Calculated properties

Formula; Space group; Case; Functional; Result; measured
Hg3BeS4; I-42m; (001) surface; the study of adsorption in HSE06+D4 (starting from r²SCAN+rVV10's structures); ΔE_ads of H (HSE06-D4) 0.75 eV; -
Bi12In3NiO28; P1, #1; -; r²SCAN; "shear modulus G 46 GPa; modulus of elasticity 119 GPa"; -
Gd3Ga5O12; Ia-3d; -; r²SCAN; volume per atom 11.8 Å³ per atom; volume = 11.87 Å³/atom (diffraction)
Mo2Re2S8Zn; Imm2, #44; -; r²SCAN+rVV10; bulk modulus B_0 115 GPa; -
orthorhombic perovskite GaO3Y (100); -; -; r²SCAN+rVV10; ionization potential (IP) 6.53 eV; -
Bi6Ca5Ga2; Pbam, #55; elements: Bi and Ga; r²SCAN+rVV10; energy cost of the most favourable interchange of one bismuth atom and one gallium atom 0.99 eV; -
CCa4N4; Pnma, #62; -; r²SCAN+rVV10; bulk modulus B_0 73 GPa; -
Ag2HgSiTe2S2; C2; -; HSE06; theoretical E_g 1.24 eV; -
CdC5N4H5Cl3; P21/c; -; DD-RSH-CAM with spin-orbit coupling; theoretical E_g 5.06 eV; -
Nd2Sn2O7; Fd-3m; -; r²SCAN; bulk modulus B_0 181 GPa; bulk modulus = 199.2 GPa (powder, ultrasonic resonance)
PbSb2O6-type strontium metaantimonate; P-31m, #162; -; HSE06; theoretical minimum direct band gap 5.06 eV; -
Ag2MgSiSe2S2; C2; -; r²SCAN; volume per atom 23.3 Å³ per atom; -
C49 hafnium disilicide; Cmcm, #63; dilute solid solution of yttrium; r²SCAN; "Y solution energy E_sol -1.46 eV; enthalpy of dissolution per Y atom at saturation 0.47 eV; lattice volume change per dissolved yttrium atom 8.8 Å³"; -
CaCd15Be8O24; P1; -; r²SCANh; formation energy from the elements -1.83 eV per atom; -
gamma-tellurium(IV) oxide; -; -; HSE06; "ε_inf 4.09; lowest zone-centre optical mode frequency 53 1/cm; highest zone-centre phonon wavenumber with the longitudinal-optical (LO) correction 849 1/cm"; TeO2 (alpha, tetragonal paratellurite, P41212): electronic permittivity = 5.38 (single crystal, along c, 300 K, FT-IR reflectance)
Au2Ga2TeS3; C2; -; an optimally tuned hybrid (PBE-based); "tuned fraction of short-range exact exchange 27.3 %; spread of the Wannier function used for tuning 3.16 Å²"; -
C4Nb3Ta (201); Cmmm, #65; -; PBEsol; surface energy 1.74 J m-2; -
Cu5Si2 (111); C2/m, #12; -; r²SCAN; surface energy 1.12 J m-2; -
six-layer hexagonal barium ruthenium trioxide; -; -; r²SCAN; formation energy from the elements -2.04 eV per atom; -
BeCu2Pt2 (105); I4/mmm, #139; slab: large; r²SCAN; r2SCAN-calculated hydrogen adsorption energy ΔE_H -0.559 eV; -
V5C2; C2/c; interstitial N; r²SCAN; "binding energy E_b of one inserted N atom 2.70 eV; lattice volume expansion due to a single nitrogen interstitial 4.1 Å³; change in total magnetization of the cell upon insertion of one N atom 0.00 Bohr magnetons"; -
Al5CuW2; P-4m2, #115; -; r²SCAN+rVV10; "ρ_calc 8.21 g/cm3; energy above the lowest-energy combination of other phases 0 meV atom⁻¹; E_coh per atom 5.14 eV per atom; density of states at the Fermi level 0.09 per eV per atom"; -
B2Ni5O10Zr; Pnma, #62; -; r²SCAN+U; "ρ_calc 5.33 g/cm3; energy above the lowest-energy combination of other phases 3 meV atom⁻¹"; -
Ag2Na3O6Tl; C2/m, #12; -; r²SCAN+rVV10; bulk modulus B_0 78 GPa; -
Ba24Mn7O40Si; I-4m2, #119; -; r²SCAN+U; "max. atomic moment 2.36 Bohr magnetons; μ_0M_s 0.03 T; energy by which FM order is favored over the best competing order -3 meV per magnetic atom"; -
AgAl4InSe8 (11-1); C2, #5; -; r²SCAN; surface energy 0.50 J m-2; -
CMgSc3 (111); Pm-3m, #221; -; LDA; surface energy 1.69 J m-2; -
Sc8Ni2Ru; C2/m; -; r²SCAN; "ρ_calc 4.44 g/cm3; energy above the lowest-energy combination of other phases -2 meV atom⁻¹; E_coh per atom 4.68 eV per atom; density of states at the Fermi level 1.10 per eV per atom"; -
HgS2SeZn2; Cmc2_1, #36; -; r²SCAN+rVV10; "ρ_calc 5.92 g/cm3; energy above the lowest-energy combination of other phases 47 meV atom⁻¹; E_coh per atom 2.83 eV per atom"; -
AgAl2Yb (01-12); R-3m, #166; -; r²SCAN; r2SCAN molecular adsorption energy of CH4 -0.31 eV; -
Ge7La4 (012); C222_1, #20; -; r²SCAN; surface energy 0.71 J m-2; -
Li2NiO4Ti; P2/m, #10; -; r²SCAN+U; "max. atomic moment 1.67 Bohr magnetons; μ_0M_s 0.00 T; energy by which FM order is favored over the best competing order -4 meV per magnetic atom"; -